Simulation summary

## rhombohedral Y<sub>2</sub>O<sub>3</sub> [R-3c], P = 2 GPa
SevenNet-0 (machine-learned potential) results
mean atomic volume: 14.7 Å^3/atom
expt.: Y2O3 (Ia-3) at ambient pressure: volume 14.89 Å³/atom (diffraction)

## monoclinic BiSbTe<sub>3</sub> [P2<sub>1</sub>/m]
PBE+D3(BJ) results
mean atomic volume: 32.9 Å^3/atom

## orthorhombic NbZrTi<sub>2</sub>Si<sub>4</sub> [Pmmm]
PET-MAD-S 1.6 (machine-learned potential) results
ΔH<sub>f</sub>: -0.46 eV per atom

## antifluorite Li<sub>2</sub>O, +0.8% biaxial strain parallel to (111)
rigid-ion Morse (force field) results
ΔE vs. the undeformed cell: 0.755 meV per atom
mean biaxial stress (tension positive): 1.816 GPa

## hexagonal TaB<sub>2</sub>
LDA results
electronic density of states near the Fermi level (within about 0.2 eV): 0.308 states/eV per atom
average band velocity magnitude at E<sub>F</sub>: 9.214 10⁵ m/s

## trigonal ordered WSe<sub>0.5</sub>Te<sub>1.5</sub> [P3m1]
r2SCAN+D3(BJ) results
mean atomic volume: 24.1 Å^3/atom

## orthorhombic Sn<sub>2</sub>GeSiN<sub>4</sub> [Pmc2<sub>1</sub>]
LDA results
density ρ: 6.350 g/cm³
avg. NN distance r<sub>NN</sub>: 1.892 Å
unit cell dimension a: 5.515 Å
cell length b: 7.527 Å
c-axis length: 4.966 Å
mean distance d<sub>avg</sub> of the 4 nearest atoms from the Sn site: 2.421 Å

## rhombohedral ordered AlP<sub>0.5</sub>As<sub>0.5</sub> [R3m]
PET-OMat-S+D3(BJ) (machine-learned potential) results
bulk elastic modulus: 81 GPa

## monoclinic Li<sub>4</sub>NbCu<sub>3</sub>O<sub>8</sub> [C2/m], +4.5% biaxial strain parallel to (001)
HSEsol results
magnetic moment per atom: 0.25 μB/atom

## Mn4GaAlB4 [Cmmm]
WC results
magnetic moment per atom: 0.11 μB/atom

## orthorhombic PtAgCuAl [Pmmm], +1% uniaxial deformation along [010]
r2SCAN results
unit cell dimension a: 3.529 Å
cell length b: 3.926 Å
c-axis length: 4.160 Å
density ρ: 11.33 g/cm³
avg. NN distance r<sub>NN</sub>: 2.640 Å
shortest bond length from Cu to its first coordination sphere: 2.640 Å

## GeSb<sub>2</sub>Se<sub>4</sub>, free-standing 2D crystal
PBE results
minimum optical phonon frequency ω<sub>min</sub> at the Γ point (imaginary modes negative): 28.56 1/cm

## hexagonal Sc<sub>2</sub>MoN<sub>2</sub>O<sub>2</sub> [P-6m2]
PET-OMat-S (machine-learned potential) results
remark: without LO-TO splitting
highest Γ-point phonon frequency: 642 1/cm

## tetragonal NbZrSi<sub>2</sub>O<sub>8</sub> [P-4m2]
PBEsol results
ΔH<sub>f</sub>: -2.48 eV per atom

## cubic Ni<sub>7</sub>Ru [Im-3m]
LDA results
remark: doubtful
ΔH<sub>f</sub>: 0.18 eV per atom

## monoclinic CrBiMoSb<sub>3</sub> [Pm], +2.4% uniaxial deformation along [100]
LDA results
magnetic moment per atom: 0.50 μB/atom

## WSeTe, free-standing 2D crystal
LDA results
theoretical lowest direct bandgap: 1.530 eV

## Pt4ZrSe10 [P-3m1]
LDA results
electronic density of states near the Fermi level (within about 0.4 eV): 0.239 states/eV per atom

## monoclinic Hf<sub>5</sub>P<sub>5</sub>O<sub>2</sub> [C2/m]
r2SCAN results
remark: doubtful: it includes the strain energy of another functional's geometry
ΔH<sub>f</sub>: -1.71 eV per atom

## MnTe [P63/mmc]
HSEsol results
remark: not the ground state
maximum atom-resolved spin moment: 4.267 μB
expt.: ordered moment 4.62 μB (for Mn, at 2 K, by neutron diffraction, on a single crystal)

## CaGeH4 [P-6m2]
PBEsol results
electronic density of states near the Fermi level (within about 0.2 eV): 0.098 states/eV per atom

## hexagonal LiScO<sub>2</sub> [P-6m2]
PBEsol results
remark: doubtful
m<sub>h</sub>* (harmonic average over directions): 1.568 m_e

## Zn2HgBeTe4 [I-42m, no. 121]
PBE results
CBM effective mass: 0.08 m_e

## hexagonal ordered W<sub>0.5</sub>Mo<sub>0.5</sub>O<sub>2</sub> [P-6m2], +1% uniaxial deformation along [1-100]
PBEsol results
theoretical lowest direct bandgap: 1.190 eV